DFT results

Within PBEsol, rhombohedral Zn4Se3Te [R3m, No. 160] is found to have a bulk modulus B of 60 GPa. orthorhombic YLuRu4Ge2Si2 [Amm2, No. 38] was studied in SevenNet-l3i5 (machine-learned potential), where its bulk modulus B equals 144 GPa. rhombohedral LaH2I [R-3m, No. 166] (+3% shear strain between [11-20] and [1-100]) was studied in HSE06+D3(BJ), where its calculated energy gap equals 3.02 eV. trigonal CaAu2AgZn2 [P-3m1, No. 164] was studied in BEEF-vdW, where its N(E) within ~0.2 eV of E_F equals 0.385 states/eV per atom. When Al2Cu (I4/mcm) is measured, the volume is 14.96 Å³/atom (diffraction). Within PET-OMAD-S (machine-learned potential), theta-Al2Cu [I4/mcm, No. 140] is found to have an atomic volume of 14.5 Å3/atom. Within PBEsol, Ca2H2O2ClBr [P3m1] is found to have an E_form of -2.16 eV per atom. Within PBEsol, monoclinic Na2HfBr2I4 [C2/m, No. 12] is found to have an atomic volume of 36.5 Å3/atom. Within HSE06, chalcopyrite copper aluminum telluride (-3% biaxial strain in the (100) plane) is found to have an atomic volume of 26.9 Å3/atom. Within PBEsol, tetragonal VRuSi [I4mm, No. 107] is found to have a bulk modulus B of 243 GPa. Within r2SCAN, orthorhombic Ti5Pd [Cmmm, No. 65] (+2% uniaxial strain along [100]) is found to have an atomic volume of 16.5 Å3/atom. orthorhombic BeZn3SeTe3 [Amm2, No. 38] was studied in PBEsol, where its calculated energy gap equals 1.12 eV. Within PBEsol, rhombohedral aluminium carbide (-1% uniaxial strain along [1-100]) is found to have a lowest zone-centre optic mode frequency (negative when imaginary) of 166.3 cm-1, an average κ_L at 300 K of 26.46 W m-1 K-1, a κ_ph(300 K) perpendicular to the c axis of 27.70 W m-1 K-1, a phonon thermal conductivity along the c-axis at 300 K of 23.99 W m-1 K-1 and a κ_l,avg (300 K, no isotope scattering) of 26.51 W m-1 K-1.